Computed values

compound  symmetry  system  lab value  functional  remark  result
YRuAl  P-62m  -  -  WC  -  density of states within about 0.2 eV of the Fermi energy 0.593 states/eV per atom
SrPtGe3  I4mm  -  -  DFT (r2SCAN)  -  density of states within about 0.2 eV of the Fermi energy 0.320 states/eV per atom
MoRh  P-6m2  on the lattice of RuRh  -  DFT (r2SCAN)  -  density of states within about 0.2 eV of the Fermi energy 0.825 states/eV per atom; avg. Fermi velocity v_F 5.366 10⁵ m/s
Zr2Pd4ZnAl  P-3m1  -  -  AM05  -  density of states within about 0.2 eV of the Fermi energy 0.646 states/eV per atom
ZnNi2In  Pmm2  on the lattice of ZnPt2In  -  hybrid DFT (HSE06)  -  density of states within about 0.2 eV of the Fermi energy 0.367 states/eV per atom; avg. Fermi velocity v_F 8.031 10⁵ m/s
YAu  Cmcm  -  -  DFT (r2SCAN)  -  density of states within about 0.2 eV of the Fermi energy 0.705 states/eV per atom; avg. Fermi velocity v_F 3.832 10⁵ m/s
BaSrCaFeS6  F-43m  -  -  mBEEF  -  density of states within about 0.2 eV of the Fermi energy 0.526 states/eV per atom; spin polarisation near the Fermi level -46.51 %; largest local magnetic moment (spin contribution) 2.479 Bohr magnetons
ZrNbSe2Te2  P2/m  -  -  DFT (LDA)  -  density of states within about 0.2 eV of the Fermi energy 0.513 states/eV per atom
Nb5Ru  Cmmm  -  -  hybrid DFT (HSE06)  -  density of states within about 0.2 eV of the Fermi energy 0.626 states/eV per atom
Ti2NbGa  Fm-3m  -  -  hybrid DFT (HSE06)  -  density of states within about 0.2 eV of the Fermi energy 0.621 states/eV per atom; avg. Fermi velocity v_F 4.927 10⁵ m/s
Ti3WRu4  Pmmm  -  -  hybrid DFT (HSE06)  -  density of states within about 0.2 eV of the Fermi energy 0.466 states/eV per atom
nickel(II) telluride (NiTe)  R-3m  +2% uniaxial strain along [1-100], other dimensions held  -  r2SCAN-L  -  density of states within about 0.2 eV of the Fermi energy 0.718 states/eV per atom; avg. Fermi velocity v_F 4.739 10⁵ m/s
Sr2PdAg  R3m  -  -  vdW-DF-cx  -  density of states within about 0.2 eV of the Fermi energy 0.611 states/eV per atom; avg. Fermi velocity v_F 4.806 10⁵ m/s
Ti2NbIn  Fm-3m  -  -  DFT-PBEsol  -  density of states within about 0.2 eV of the Fermi energy 0.879 states/eV per atom; avg. Fermi velocity v_F 3.580 10⁵ m/s; Hill-averaged shear modulus G_H 50.27 GPa; Young's modulus (Voigt–Reuss–Hill average) 134.3 GPa; second-order elastic constant C11 182.4 GPa; second-order elastic constant C12 113.1 GPa
AgCuAl4  R-3m  on the lattice of RuCuAl4  -  DFT-PBEsol  -  density of states within about 0.2 eV of the Fermi energy 0.275 states/eV per atom; polarization-averaged intraband plasma energy 7.663 eV; bare in-plane plasma frequency ω_p,ab 7.784 eV; Drude plasma energy ħω_p along the c axis 7.416 eV; direction-averaged ρλ 9.839 10⁻¹⁶ Ω m²; in-plane ρ_0 × λ (⊥ c) 9.481 10⁻¹⁶ Ω m²
TiMo2Al2  P4/mbm  -  -  hybrid DFT (HSE06)  -  density of states within about 0.2 eV of the Fermi energy 0.148 states/eV per atom
Ag3In  P-6m2  on the lattice of Ag3Al  -  GAM  -  density of states within about 0.2 eV of the Fermi energy 0.248 states/eV per atom; avg. Fermi velocity v_F 11.06 10⁵ m/s
cobalt sulfarsenide (CoAsS)  Pmn21  -  -  DFT (LDA)  -  density of states within about 0.2 eV of the Fermi energy 0.103 states/eV per atom
WRe2S5Te  P3m1  on the lattice of WTa2S5Te  -  rVV10  -  density of states within about 0.2 eV of the Fermi energy 0.614 states/eV per atom
Fe3Cu3Sb2As  P-6  -  -  PBEsol+SOC  not the ground state  density of states within about 0.2 eV of the Fermi energy 0.725 states/eV per atom; largest local magnetic moment (spin contribution) 2.606 Bohr magnetons; maximum absolute local orbital moment 0.090 Bohr magnetons
platinum manganese (MnPt)  Pmma  -  MnPt (P4/mmm): ordered moment = 4.3 μB (powder, for Mn, 295 K, neutron diffraction)  hybrid DFT (HSE06)  not the ground state; doubtful  density of states within about 0.2 eV of the Fermi energy 0.297 states/eV per atom; spin polarisation near the Fermi level -19.80 %; largest local magnetic moment (spin contribution) 4.374 Bohr magnetons
Cs2CuPbF6  Fm-3m  on the lattice of Cs2AgPbF6  -  TM  doubtful: the cell isn't fully relaxed  density of states within about 0.2 eV of the Fermi energy 0.388 states/eV per atom; spin polarisation near the Fermi level -99.97 %; largest local magnetic moment (spin contribution) 0.709 Bohr magnetons
EuTi2Ir2  I4/mmm  -  -  hybrid DFT (HSE06)  -  density of states within about 0.2 eV of the Fermi energy 0.604 states/eV per atom; spin polarisation near the Fermi level 42.29 %; largest local magnetic moment (spin contribution) 6.956 Bohr magnetons
SrAl2Zn2Ga2  R-3m  -  -  r2SCAN+SOC  -  density of states within about 0.2 eV of the Fermi energy 0.305 states/eV per atom